ZnMn2S3 (Cmc2_1) | r²SCAN | average volume per atom 20.8 Å³/atom
alpha-bismuth ferrite | HSE06 | average volume per atom 12.6 Å³/atom; vs measured: volume 12.40 Å³/atom (10 K, diffraction)
Mg2Cr3VS8 (R-3m) | r²SCAN | average volume per atom 19.0 Å³/atom
HfTi7 (P-6m2) | r²SCAN | average volume per atom 18.0 Å³/atom
In2SbTe5 (C2/m) | r²SCAN+rVV10 | average volume per atom 34.9 Å³/atom
Mo3BN5 (Cm) | r²SCAN | average volume per atom 11.2 Å³/atom
dinickel phosphide (P-62m) | r²SCAN+rVV10 | average volume per atom 10.8 Å³/atom; vs measured: volume 11.17 Å³/atom (diffraction)
Ga2ZrO3 (P2_1/c) | r²SCAN | average volume per atom 14.0 Å³/atom
TmSc3O6 (Ia-3) | r²SCAN | average volume per atom 12.4 Å³/atom
Hf6V2Ge (C2/m) | r²SCAN | average volume per atom 19.9 Å³/atom
Li4SnTeSe3 (Aea2) | HSEsol | average volume per atom 24.5 Å³/atom
Y2Mn3Si (R-3m) | r²SCAN | average volume per atom 19.1 Å³/atom